Compound; Symmetry; Case; expt.; Method; Result
Na₂ZnGeTe₄; No. 82; -; -; PET-OMat-S (machine-learned potential); lowest q = 0 optical phonon frequency ν_opt (minus sign if imaginary) 46.30 cm-1
Sn₂GeS₆; No. 164; -; -; rev-vdW-DF2; lowest q = 0 optical phonon frequency ν_opt (minus sign if imaginary) 20.40 cm-1
Co₃Au₃Sn₂; No. 6; +2% uniaxial strain along [010]; -; HSE12s; net spin moment 0.00 μB per atom
Mo₂Co₃Al; No. 194; -; -; r2SCAN; "density 8.951 g/cm^3; ⟨dNN⟩ 2.403 Å; lattice parameter a 4.779 Å; length of lattice vector c 7.423 Å; smallest separation between any molybdenum atom and another atom 2.615 Å"
Ti₃TaNb₂GeSi₂; No. 38; -; -; r2SCAN; formation energy from the elements -0.67 eV per atom
Ag₂CO₃; No. 11; +1.5% uniaxial strain along [100]; unstrained Ag2CO3 (P21/m): volume 12.57 Å³/atom (diffraction); r2SCAN; average volume per atom 12.6 Å3/atom
MgCu₂SiSSe₃; No. 8; Cm order with 50% unlike pairs; -; HSE06; average volume per atom 21.5 Å3/atom
Rb2Ag2ZrSe4; C222; -; -; r2SCAN; effective mass of electrons 0.38 m₀
MgHfF₆; No. 163; -; -; SevenNet-0 (machine-learned potential); average volume per atom 14.4 Å3/atom
TiBr₂I₂; No. 65; +5.4% shear strain between [001] and [100]; -; HSE06+D3; "⟨dNN⟩ 2.553 Å; minimum distance from Ti to its nearest neighbors 2.394 Å; maximum first-shell bond length around titanium 2.394 Å"
MnFe₆Al₅; No. 65; -1% biaxial strain in the (001) plane; -; MACE-MPA-0 (machine-learned potential); average volume per atom 11.7 Å3/atom
Tl₂H₄AsPO₈; No. 5; -; -; r2SCAN; effective mass of electrons 1.44 m₀